Simulation summary

## Mn2NiZnAl4 in Pmmm
SevenNet-0 (machine-learned potential) results
remark: without LO-TO splitting
maximum zone-center phonon frequency (no LO-TO splitting): 381 cm^-1

## In2GaSb3 in P3m1, +1.5% biaxial strain in the (10-10) plane
WC results
electronic DOS in a window of about ±0.2 eV centered on the Fermi energy: 0.036 states/eV per atom

## KNaCoO2 in Cccm
PBE+U results
cell volume per atom: 15.4 A^3/atom

## Li4BN2Cl in P4/mmm
PET-OMAD-S (machine-learned potential) results
cell volume per atom: 16.8 A^3/atom

## Li2Sr6SbAsO12 in R-3, -0.8% biaxial strain in the (11-20) plane
RPBE+D3 results
calculated direct gap Eg,dir: 3.730 eV

## ordered In0.5Al0.5Bi in Pmmm, +1.8% shear strain between [001] and [100]
DFT-PBE results
calculated Eg: 0.00 eV

## HfNiSi in F-43m
SevenNet-0 (machine-learned potential) results
longitudinal sound velocity vl (polycrystalline): 4.855 km/s
shear sound speed (polycrystalline): 2.236 km/s
θD from the mean sound velocity: 295.8 K

## Hf2S3Te in P3m1
DFT-PBEsol results
remark: doubtful: it includes the strain energy of another functional's geometry
E_form: -1.20 eV per atom

## ordered SnS0.5Se0.5 in Pmc21
r2SCAN+rVV10 results
mass density: 5.574 g/cm³
mean NN distance: 2.662 Å
cell length a: 4.034 Å
cell parameter along the b axis: 4.538 Å
lattice parameter c: 11.34 Å
avg. NN distance at the Sn site (3 neighbors): 2.703 Å

## GaAlAsSb in R3m, -2% biaxial strain in the (10-10) plane
PET-MAD-S 1.6 (machine-learned potential) results
lowest Γ-point phonon frequency excluding acoustic modes (imaginary reported as negative): 55.23 cm^-1

## ordered AlSe0.5S0.5 in P63mc
PET-OMat-S+D3(BJ) (machine-learned potential) results
elastic stiffness constant C44: 8.77 GPa
ν_VRH: 0.256

## Ni3Pt in P-6m2
WC results
net spin moment: 0.60 μB/atom
experiment: Ni0.75Pt0.25 (alloy): saturation moment per atom = 0.44 μB

## CaZn2As2 in P-3m1
PBE+D3(BJ) results
cell volume per atom: 20.3 A^3/atom
experiment: volume = 21.03 Å³/atom (diffraction)

## CdLiBi in P4/nmm
DFT-PBEsol results
compression modulus: 41 GPa

## cubic PbZrO3 in Pm-3m
HSE03 results
calculated Eg: 3.29 eV

## ordered Ta0.5Nb0.5N in Pmm2
SCAN results
electronic DOS in a window of about ±0.2 eV centered on the Fermi energy: 0.044 states/eV per atom

## Al4C2Ge in R3m, at 6 GPa
DFT (LDA) results
remark: doubtful: the k-mesh, or the interpolation on it, may be too coarse
Fermi-level density of states: 0.270 states/eV per atom

## BiGa2AlP4 in Pm
PET-OMat-S (machine-learned potential) results
E_form: -0.19 eV per atom

## Rb3NbO8 in I-42m, -1.5% biaxial strain in the (100) plane
MACE-MPA-0 (machine-learned potential) results
E_strained − E_unstrained: 1.783 meV atom⁻¹
half-trace of the in-plane stress tensor (compression negative): -1.097 GPa

## Rb6KMnAs4 in Pmn21
DFT-PBE results
maximum local spin moment: 2.570 μB

## Ti4CN3 in C2/m, -2% biaxial strain in the (010) plane
DFT-PBE results
cell volume per atom: 9.4 A^3/atom

## ordered Ga0.5Al0.5N in R3m
PET-OMat-S (machine-learned potential) results
remark: without LO-TO splitting
maximum zone-center phonon frequency (no LO-TO splitting): 693 cm^-1

## MoRu in P-6m2, -0.8% biaxial strain in the (0001) plane
DFT-PBEsol results
remark: without LO-TO splitting
maximum zone-center phonon frequency (no LO-TO splitting): 163 cm^-1

## cubic perovskite LaAlO3
DFT (LDA) results
relative total energy (I4/mcm phase taken as zero): 3.35 meV atom⁻¹

## ordered Sn0.5Ge0.5HfO4 in Cmm2
DFT-PBE results
cell volume per atom: 12.0 A^3/atom

## 2H-SiC in P63mc, started as wurtzite
GFN1-xTB (tight binding) results
relative total energy (P3m1 phase taken as zero): 22.90 meV atom⁻¹

## CaIn2AsP in P63mc
SevenNet-0 (machine-learned potential) results
E_form: -0.60 eV per atom

## SnPt2S6 in P-31m, -2% biaxial strain in the (0001) plane
DFT (LDA) results
remark: doubtful
reciprocal of the direction-averaged inverse hole effective mass: 0.878 m_e

## ordered In0.75Ga0.25Se in Cm, +3.6% uniaxial strain along [010], other dimensions held
PBE+D3(BJ) results
mean NN distance: 2.603 Å
minimum first-shell coordination distance d_min of Se: 2.491 Å
distance from Se to its farthest first-shell neighbor: 2.690 Å

## La2TiMnS6 in Fm-3m
DFT-PBEsol results
cell volume per atom: 19.4 A^3/atom

## ordered PbZr0.5Hf0.5O3 in P4mm
DFT-PBE results
calculated Eg: 2.25 eV

## C in Fd-3m, +3% uniaxial strain along [001]
PBEsol0 results
calculated direct gap Eg,dir: 7.403 eV
experiment: unstrained C (diamond, Fd-3m): smallest direct gap = 7.4 eV (298 K)